Calculated properties

SnGeO4 (space group Pmn21) (-2% uniaxial deformation along [100]) was studied in rigid-ion Morse (force field), where its atomic volume equals 11 Å³ per atom.

Within GGA-PBE, AlIn3P4 (space group P-43m) is found to have an atomic volume of 25 Å³ per atom.

Within MACE-MPA-0 (machine-learned potential), Sc6InN7 (space group R-3m) (+1.5% isotropic strain within the (0001) plane) is found to have an atomic volume of 12 Å³ per atom.

TaMoS4 (space group P-6m2) (+2% isotropic strain within the (0001) plane) was studied in PBE+D3(BJ), where its atomic volume equals 19 Å³ per atom.

Within PET-OMat-S (machine-learned potential), Sc3Al2N5 (space group Immm) is found to have an atomic volume of 10 Å³ per atom.

Pb2BiTaO6 (space group Amm2) (+1.6% biaxial strain in the (001) plane) was studied in SevenNet-0 (machine-learned potential), where its atomic volume equals 18 Å³ per atom.

Within GGA-PBE, Hg2Zn3S4Se (space group Imm2) is found to have an atomic volume of 24 Å³ per atom.

TiSi2N4 (space group I-42d) was studied in GFN1-xTB (tight binding), where its atomic volume equals 10 Å³ per atom.

Within GGA-PBEsol, Cu2InAlSe4 (space group I-4) is found to have an atomic volume of 23 Å³ per atom.

Within MACE-MPA-0 (machine-learned potential), SnCSi2O8 (space group C2) (-2.25% isotropic strain within the (001) plane) is found to have an atomic volume of 12 Å³ per atom.

Within MACE-MPA-0 (machine-learned potential), silver iodate (space group P63) is found to have an atomic volume of 18 Å³ per atom. Experimentally, AgIO3 (Pca21) has a volume of 15.94 Å³/atom (diffraction).

Within DFT-LDA, W4SeS7 (space group R3m) (-0.5% isotropic strain within the (0001) plane) is found to have an atomic volume of 17 Å³ per atom.

Mn3Co3Ge2 (space group Amm2) was studied in PET-OMat-S (machine-learned potential), where its atomic volume equals 12 Å³ per atom.

Within GGA-PBEsol, CaC6 (space group Pm-3m) is found to have an atomic volume of 9 Å³ per atom.

Within GGA-PBEsol, ZrIr (space group Pm-3m) is found to have an atomic volume of 17 Å³ per atom. As measured, ZrIr (Pm-3m) has a volume of 18.26 Å³/atom (diffraction).

δ-TiH2 (space group Fm-3m) (-1.2% uniaxial strain along [111]) was studied in PET-MAD-S 1.6 (machine-learned potential), where its atomic volume equals 7 Å³ per atom. As measured, unstrained TiH2 (Fm-3m) has a volume of 7.25 Å³/atom (diffraction).